Simulation summary

Task: estimate the N12-SX result for HfSnPt₂Se₈ in P2/m (-2.4% uniaxial deformation along [100]).
Answer: calculated smallest direct gap 1.507 eV

Q: What does hybrid DFT (HSE06) give for chalcostibite CuSbS₂?
A: The calculated smallest direct gap is 1.701 eV.
Experimentally, CuSbS2 (Pnma) has a smallest direct gap of 1.41 eV (orthorhombic chalcostibite, powder, UV-VIS-NIR diffuse reflectance).